Computed values

Q: What does rSCAN give for Rh3Pt [I4/mmm, No. 139] (remark: doubtful: it includes the strain energy of another functional's geometry)?
A: The heat of formation is -0.02 eV/atom.

Q: What does r2SCAN give for Mn2Co4AlGe [P4/mmm, No. 123] (1 + 1 superlattice)?
A: The heat of formation is -0.35 eV/atom.

Task: estimate the MACE-MPA-0 (machine-learned potential) result for CrMoP2 [P-6m2, No. 187] (2 + 2 superlattice).
Answer: heat of formation -0.56 eV/atom

Q: What does r2SCAN give for V2RuPt [Pmmm, No. 47] (4 + 4 superlattice)?
A: The heat of formation is -0.37 eV/atom.

Q: What does PET-OMat-S (machine-learned potential) give for FeRuPt [I4mm, No. 107] (remark: not the ground state)?
A: The heat of formation is 0.00 eV/atom.

Task: estimate the SCAN result for Cu4Ge2Se3S3 [Pmm2] (1 + 1 superlattice) (remark: doubtful: it includes the strain energy of another functional's geometry).
Answer: heat of formation -0.33 eV/atom

Task: estimate the LAK result for orthorhombic PtSi (remark: doubtful: it includes the strain energy of another functional's geometry).
Answer: heat of formation -0.59 eV/atom
Measurements on it find a formation enthalpy of -120 kJ/mol (298.15 K).

Task: estimate the LDA result for CuAl5 [P4/mmm, No. 123].
Answer: heat of formation -0.06 eV/atom